First-principles data

Task: estimate the r2SCAN+D3(BJ)-ATM result for SrCaAlNbO₆ (space group F4̄3m, #216).
Answer: atomic volume 11.5 Å³ per atom

Q: What does PET-OMAD-S (machine-learned potential) give for ZnAlAsSe (space group R3m, #160) (-0.5% isotropic strain within the (0001) plane)?
A: The atomic volume is 22.4 Å³ per atom.

Task: estimate the r2SCAN meta-GGA result for MoS3 (space group Imma).
Answer: atomic volume 19.3 Å³ per atom

Task: estimate the DFT-LDA result for gallium monobromide (space group Cmcm, #63).
Answer: atomic volume 27.8 Å³ per atom

Experiment gives MoS2 (R3m) at ambient pressure a volume of 17.73 Å³/atom (diffraction).
Q: What does optPBE-vdW give for 3R-moly disulfide (space group R3m, #160) (under 1 GPa)?
A: The atomic volume is 18.3 Å³ per atom.

When Li2BaMg2Ge2 (R-3m) is measured, the volume is 22.88 Å³/atom (298 K, diffraction).
Q: What does DFT-LDA give for Li₂BaMg₂Ge₂ (space group R3̄m, #166)?
A: The atomic volume is 21.6 Å³ per atom.

Task: estimate the MACE-MPA-0 (machine-learned potential) result for LaBiO₂Se (space group I4mm, #107).
Answer: atomic volume 20.1 Å³ per atom

Q: What does r2SCAN+rVV10 give for NiAu (space group R-3m)?
A: The atomic volume is 14.3 Å³ per atom.